Computed values

L10 NiFe (P4/mmm), +1.5% uniaxial strain along [100] / MACE-MPA-0 (machine-learned potential) (remark: not the ground state) / volume: 11.5 A^3/atom; vs observed: unstrained NiFe (P4/mmm): volume 11.49 Å³/atom (diffraction)
Rb$_{2}$BaZn$_{2}$S$_{4}$ (P1) / GGA-PBEsol / volume: 28.1 A^3/atom
Sb2Ga2Se3Te3 (P2/m) / r²SCAN+D3(BJ) / volume: 27.2 A^3/atom
Pb3Ge2Sn (I-4m2), -2.25% biaxial strain in the (001) plane / PET-MAD-S 1.6 (machine-learned potential) / volume: 33.3 A^3/atom